HSE06 run on wurtzite SiGe (P63mc, No. 186) (remark: without LO-TO splitting) finished: top optical phonon = 420 cm-1; vs experiment: Si0.5Ge0.5 (diamond-type random alloy, Fd-3m): highest zone-centre phonon = 490 cm⁻¹ (film, 300 K, Raman scattering)
HISS run on C3 Ga4 (R-3m, No. 166), -1.6% isotropic strain within the (0001) plane finished: theoretical band gap = 1.38 eV
HSE06 run on CaCuPtSi2 (I-4m2), +2.4% biaxial strain in the (001) plane finished: lowest optical phonon at the zone centre (negative if imaginary) = 71.36 cm⁻¹
PBEsol run on As4 Ga5 P1 (I-4m2, No. 119), fixed In5PAs4 cell (remark: without LO-TO splitting) finished: top optical phonon = 270 cm-1